Within r²SCAN, orthorhombic Ir2Cr (Cmcm) is found to have an atomic volume of 13.7 Å^3/atom.
Within r²SCAN, spinel Cr2CdS4 is found to have an atomic volume of 19.4 Å^3/atom. In experiments on it, the volume is 19.05 Å³/atom (diffraction).
Within r²SCAN, NaZnBi (P4/nmm) is found to have an atomic volume of 25.8 Å^3/atom.
rhombohedral Ni3Ge2 (R-3m) was studied in r²SCAN, where its atomic volume equals 12.9 Å^3/atom.
GaMo3N5 (P21/m) was studied in r²SCAN, where its atomic volume equals 10.9 Å^3/atom.
Within r²SCAN, hexagonal AlCr2Ti2C3 (P6_3/mmc) is found to have an atomic volume of 11.0 Å^3/atom.
Within r²SCAN+rVV10, monoclinic Mo2WO7 (P2_1/c) is found to have an atomic volume of 11.2 Å^3/atom.
Within r²SCAN, Tl2InTaS5 (Cc) is found to have an atomic volume of 26.2 Å^3/atom.
LiBiCdGeTe4 (Pmmm) was studied in r²SCAN+rVV10, where its atomic volume equals 28.2 Å^3/atom.
monoclinic NbMn3O6 (C2/c) was studied in r²SCAN, where its atomic volume equals 11.5 Å^3/atom.
monoclinic Hf2Ca3Ge (P2_1/m) was studied in r²SCAN, where its atomic volume equals 30.2 Å^3/atom.
Within r²SCAN, orthorhombic TiGe (Cmcm) (no spin) is found to have an atomic volume of 16.0 Å^3/atom.
monoclinic Li9Fe6VP8O32 (Pm) was studied in r²SCAN+U, where its atomic volume equals 10.3 Å^3/atom.
Ti10NbW3N14 (P1) was studied in r²SCAN, where its atomic volume equals 9.7 Å^3/atom.
monoclinic Ga2ZnSiN4 (Pc) was studied in r²SCAN, where its atomic volume equals 10.8 Å^3/atom.
Within r²SCAN, triclinic RuCuO3 (P-1) is found to have an atomic volume of 10.8 Å^3/atom.
tetragonal Cu4OI2 (P-42m) was studied in r²SCAN+rVV10, where its atomic volume equals 24.4 Å^3/atom.
rhombohedral OsSr3LiO6 (R-3c) was studied in r²SCANh, where its atomic volume equals 13.6 Å^3/atom.
tetragonal RhPt3O5 (P4_2/m) was studied in r²SCAN+rVV10, where its atomic volume equals 12.3 Å^3/atom.
Within HSEsol, BaSb2Te4 (R-3m) is found to have an atomic volume of 34.3 Å^3/atom.
Within r²SCAN+U, orthorhombic FeF3 (P222_1) is found to have an atomic volume of 11.0 Å^3/atom. Measurements on FeF3 (R-3c) find a volume of 12.98 Å³/atom (diffraction).
Cu3ScO3 (P-1) was studied in r²SCAN+rVV10, where its atomic volume equals 12.8 Å^3/atom.
Within r²SCAN+rVV10, triclinic ScSb3Te6 (P-1) is found to have an atomic volume of 32.5 Å^3/atom.
triclinic Nb2TiO5 (P-1) was studied in r²SCAN+U, where its atomic volume equals 11.8 Å^3/atom.
Within r²SCAN, tetragonal ZnSrO (P4/nmm) is found to have an atomic volume of 16.4 Å^3/atom.
Within r²SCAN+rVV10, rhombohedral ZrO5C2 (R-3m) is found to have an atomic volume of 16.4 Å^3/atom.
monoclinic NbTaIrO7 (Cm) was studied in r²SCAN+rVV10, where its atomic volume equals 13.5 Å^3/atom.
monoclinic Mn6CdLi7S7Br7 (P2/m) was studied in r²SCAN+U+rVV10, where its atomic volume equals 19.1 Å^3/atom.
Within r²SCAN, monoclinic Mg3N2 (C2/m) is found to have an atomic volume of 12.4 Å^3/atom.
Within r²SCAN+rVV10, monoclinic Cu2PF (C2/m) is found to have an atomic volume of 13.0 Å^3/atom.
Within r²SCAN, orthorhombic NiTaB (Pnma) is found to have an atomic volume of 10.8 Å^3/atom.
Within r²SCAN, hexagonal RuTi2O (P-6m2) is found to have an atomic volume of 12.3 Å^3/atom.